Within BLYP, Reuss's bound, as under hydrostatic pressure, otavite (cadmium carbonate) is found to have a compression modulus of 79 GPa. As measured, it has a bulk modulus of 98 GPa (powder, 295 K, X-ray P-V data to 7.3 GPa).
Within HSE06+D3, zinc-blende HgSe (space group F-43m) is found to have a compression modulus of 58 GPa. Experimentally, HgSe (F-43m) has a bulk modulus of 50 GPa.